TaVN2 [Amm2], -0.8% biaxial strain in the (001) plane | PET-OMat-S (machine-learned potential) | volume per atom: 9.7 Å³ per atom
La₂Ag₂Mn₃O₁₀ [I4/mmm, #139] | PBE+U | volume per atom: 12.2 Å³ per atom
HfNbO₄ [Pc, #7] | PBE | volume per atom: 11.0 Å³ per atom
MnNbO₄ [P2/c, #13] | PBEsol (remark: not the ground state) | volume per atom: 10.6 Å³ per atom
MgFeSn₂H₆ [Amm2, #38] | rev-vdW-DF2 | volume per atom: 11.3 Å³ per atom
cubic perovskite CsCdF3 [Pm-3m], +2.4% uniaxial strain along [001] | PBE+D3 | volume per atom: 18.9 Å³ per atom
PdNi [P6̄m2, #187], (101̄0) in-plane biaxial strain of +0.75% | PBE | volume per atom: 13.5 Å³ per atom
CaScSi [P4/nmm, #129] | PBEsol | volume per atom: 24.1 Å³ per atom
Ti₇V [P6̄m2, #187] | MACE-MPA-0 (machine-learned potential) | volume per atom: 16.8 Å³ per atom
cubic europium titanium oxide, P = 9 GPa | PBEsol | volume per atom: 11.2 Å³ per atom; vs experiment: EuTiO3 (Pm-3m) at ambient pressure: volume 11.91 Å³/atom (diffraction)
Li2SnMoO6 [R-3], -4.5% biaxial strain in the (0001) plane | PET-OMAD-S (machine-learned potential) | volume per atom: 9.9 Å³ per atom
cubic PbTiO3 [Pm-3m] | PW91 | volume per atom: 12.4 Å³ per atom; vs experiment: PbTiO3 (P4mm): volume 12.67 Å³/atom (158 K, diffraction)
potassium trifluorocobaltate(II) [P4/mmm, #123], [100] axis strained uniaxially by -3% | AM05 | volume per atom: 13.2 Å³ per atom; vs experiment: unstrained KCoF3 (Pm-3m): volume 13.49 Å³/atom (diffraction)
19H-carborundum, (112̄0) in-plane biaxial strain of +1.5% | r2SCAN | volume per atom: 10.6 Å³ per atom; vs experiment: unstrained SiC (P3m1): volume 10.34 Å³/atom (diffraction)
WRu₃ [Pm3̄m, #221] | PET-OMat-S (machine-learned potential) | volume per atom: 14.4 Å³ per atom
Sn₂ZnO₃ [Cmm2, #35], P = 9 GPa | r²SCAN+D3(BJ) | volume per atom: 14.2 Å³ per atom
Ta₂NbN₃ [P6̄, #174], (101̄0) in-plane biaxial strain of -1% | PET-MAD-S 1.6 (machine-learned potential) | volume per atom: 11.3 Å³ per atom
Sc2In2AlN5 [R3m] | MACE-MPA-0 (machine-learned potential) | volume per atom: 11.5 Å³ per atom
Ca₄NSbBr₂ [I4̄m2, #119] | revPBE+D3(BJ) | volume per atom: 25.8 Å³ per atom
lonsdaleite (C) [P63/mmc] | SevenNet-0 (machine-learned potential) | volume per atom: 5.7 Å³ per atom; vs experiment: volume 5.56 Å³/atom (diffraction)
TiNbCo₄ [F4̄3m, #216], (110) in-plane biaxial strain of -3% | PBEsol | volume per atom: 11.5 Å³ per atom
ordered GaP₀.₂₅As₀.₂₅Sb₀.₅ [Pm, #6] | SevenNet-l3i5 (machine-learned potential) | volume per atom: 25.6 Å³ per atom
Na2S3 [Cmc21] | PET-MAD-S 1.6 (machine-learned potential) | volume per atom: 21.3 Å³ per atom
ordered Ge₀.₅Si₀.₅O₂ [I4₁md, #109], [110] axis strained uniaxially by -0.5% | PBEsol | volume per atom: 8.6 Å³ per atom
ReSnS₂Te₂ [Imm2, #44], (100) in-plane biaxial strain of -0.5% | r2SCAN | volume per atom: 27.8 Å³ per atom
AlBAsSb [R3m, #160] | PET-OMat-S (machine-learned potential) (remark: doubtful: it relaxed to a cell whose proportions differ from the given one's by over 8%) | volume per atom: 20.9 Å³ per atom
MgCuZn [Imma, #74], (001) in-plane biaxial strain of +1.6% | PET-MAD-S 1.6 (machine-learned potential) | volume per atom: 15.1 Å³ per atom
TiNbCuRuAl₄ [P4̄m2, #115], [100] axis strained uniaxially by +3% | PET-OMAD-S (machine-learned potential) | volume per atom: 14.8 Å³ per atom
MoSiC₂ [P3m1, #156], (101̄0) in-plane biaxial strain of +3% | PET-MAD-S 1.6 (machine-learned potential) | volume per atom: 12.0 Å³ per atom
PtPdGeSi [P2₁/m, #11], (100) in-plane biaxial strain of +1% | optB88-vdW | volume per atom: 16.6 Å³ per atom
body-centered cubic elemental potassium | PBE | volume per atom: 73.7 Å³ per atom; vs experiment: volume 72.23 Å³/atom (78 K, diffraction)
Mg₂ZrSnS₆ [R3, #146] | PBE | volume per atom: 21.6 Å³ per atom